First-principles data

## CuTe2Y [P2/m], Ag substituting for Cu (Ag_{Cu}), 12.5% Ag
DFT-HSE06 results
lattice constant a: 6.993 Å
lattice constant b: 4.358 Å
lattice constant c: 7.543 Å
mean distance from the doped site to its 4 nearest neighbours: 2.762 Å
change in volume per atom: 1.419 %

## H2INa3 [Immm]
DFT-HSE06 results
lattice constant a: 4.313 Å
lattice constant b: 4.713 Å
lattice constant c: 12.10 Å
density: 2.672 g/cm³
mean distance to the nearest neighbour: 2.478 Å
shortest distance between two atoms: 2.315 Å

## AgBHg2S4 [Pmn21], Cl substituting for S (Cl_{S}) (site 3 of 3), 1 in 16
DFT-r2SCAN results
lattice constant a: 7.939 Å
lattice constant b: 6.655 Å
lattice constant c: 6.517 Å
mean distance from the doped site to its nearest neighbour: 1.906 Å
change in volume per atom: 3.344 %

## PtSSn [Pca21]
DFT-HSE06 results
lattice constant a: 6.134 Å
lattice constant b: 6.143 Å
lattice constant c: 6.110 Å
density: 9.977 g/cm³
mean distance to the nearest neighbour: 2.484 Å
shortest distance between two atoms: 2.472 Å
measured: PtSSn (orthorhombic): density = 10.06 g/cm³ (X-ray density)

## Ge3S2Se3Sn2 [Cm]
DFT-PBEsol results
lattice constant a: 13.38 Å
lattice constant b: 3.981 Å
lattice constant c: 9.804 Å

## TaSn2S4Se2 [P-3m1], Al substituting for Sn, 1 in 8
r²SCAN+D3(BJ) results
lattice constant a: 3.589 Å
lattice constant c: 18.09 Å
mean distance from the doped site to its 6 nearest neighbours: 2.502 Å
change in volume per atom: -1.810 %

## GaAl6P2As5 [R3m]
DFT-r2SCAN results
lattice constant a: 3.972 Å
lattice constant c: 68.13 Å

## B2CaGeO6 [R-3], Cr substituting for Ge (Cr_{Ge}), 1 in 4
DFT-HSE06 results
lattice constant a: 4.709 Å
lattice constant c: 15.69 Å
mean distance from the doped site to its 6 nearest neighbours: 1.904 Å
change in volume per atom: 0.147 %

## Ag4Al3 [R3]
DFT-r2SCAN results
lattice constant a: 7.595 Å
lattice constant c: 6.894 Å

## CdPbSn2Te4 [P2/m], Sb substituting for Pb (Sb_{Pb}), 1 in 4
DFT-r2SCAN results
lattice constant a: 7.752 Å
lattice constant b: 4.483 Å
lattice constant c: 7.782 Å
mean distance from the doped site to its 6 nearest neighbours: 3.133 Å
change in volume per atom: -0.610 %

## 1T-PdTe2, Ga substituting for Pd (Ga_{Pd}), 1 in 9
DFT-r2SCAN results
lattice constant a: 4.068 Å
lattice constant c: 5.277 Å
mean distance from the doped site to its 6 nearest neighbours: 2.781 Å
change in volume per atom: 0.982 %

## BiLu2O2, slab model of the (101) surface, about 7 Å thick (on the ordered crystal's own axes)
DFT-PBEsol results
lattice constant a: 3.766 Å
lattice constant b: 13.64 Å
mean distance to the nearest neighbour: 2.322 Å
height between the outermost atoms: 5.766 Å

## InIr2Sc [P4/mmm]
DFT-r2SCAN results
lattice constant a: 4.355 Å
lattice constant c: 3.481 Å

## MoReS6Ti [Cm]
r²SCAN+D3(BJ) results
lattice constant a: 15.27 Å
lattice constant b: 3.188 Å
lattice constant c: 7.088 Å
density: 5.384 g/cm³
mean distance to the nearest neighbour: 2.385 Å
β of the conventional cell: 111.0 °

## LaMgRhSi2 [I-4m2], Zn substituting for Si (Zn_{Si}), 1 in 10
DFT-r2SCAN results
lattice constant a: 4.170 Å
lattice constant c: 10.92 Å
mean distance from the doped site to its 5 nearest neighbours: 2.612 Å
change in volume per atom: 0.687 %

## Pt9TiV2 [P4/mmm], Ta substituting for vanadium (Ta_{V}), 1 in 8
DFT-r2SCAN results
lattice constant a: 3.915 Å
lattice constant c: 11.75 Å
mean distance from the doped site to its 12 nearest neighbours: 2.770 Å
change in volume per atom: 0.565 %

## SiGe [Cmc21], Bi substituting for Ge (next to 3 Ge and 1 Si), 1 in 18
DFT-r2SCAN results
lattice constant a: 3.959 Å
lattice constant b: 11.01 Å
lattice constant c: 12.87 Å
mean distance from the doped site to its 4 nearest neighbours: 2.712 Å
change in volume per atom: 1.776 %

## PdV2 [P4/nmm]
DFT-PBEsol results
lattice constant a: 2.952 Å
lattice constant c: 9.299 Å
density: 8.534 g/cm³
mean distance to the nearest neighbour: 2.551 Å
mean distance from V to its 8 nearest neighbours: 2.553 Å

## SmTe6Tl9 [I4/m]
DFT-PBEsol results
lattice constant a: 8.741 Å
lattice constant c: 13.10 Å
measured: a = 8.865, c = 13.064 Å (295 K, powder X-ray diffraction)

## sanmartinite (O4WZn), Ru substituting for W (Ru_{W}), 1 in 4
DFT-r2SCAN results
lattice constant a: 4.665 Å
lattice constant b: 5.662 Å
lattice constant c: 4.950 Å
mean distance from the doped site to its 6 nearest neighbours: 1.926 Å
change in volume per atom: -0.562 %

## Ge13Sn [Cm]
DFT-PBEsol results
lattice constant a: 7.037 Å
lattice constant b: 4.062 Å
lattice constant c: 23.31 Å

## Ba2CuZn [P63/mmc]
DFT-r2SCAN results
lattice constant a: 4.534 Å
lattice constant c: 17.07 Å
density: 4.411 g/cm³
mean distance to the nearest neighbour: 2.993 Å
shortest distance between two atoms: 2.618 Å

## Pd6SnTe2 [I4mm]
DFT-r2SCAN results
lattice constant a: 4.056 Å
lattice constant c: 20.78 Å
density: 9.837 g/cm³
mean distance to the nearest neighbour: 2.704 Å
shortest distance between two atoms: 2.618 Å
measured: Pd6SnTe2 (kojonenite, I4/mmm): density = 10.07 g/cm³ (calculated from X-ray cell)

## Br6Ga2Pb [R3], Sn substituting for Ga (Sn_{Ga}) (site 1 of 2), 1 in 8
r²SCAN+D3(BJ) results
lattice constant a: 6.971 Å
lattice constant c: 21.79 Å
mean distance from the doped site to its 4 nearest neighbours: 2.699 Å
change in volume per atom: 1.458 %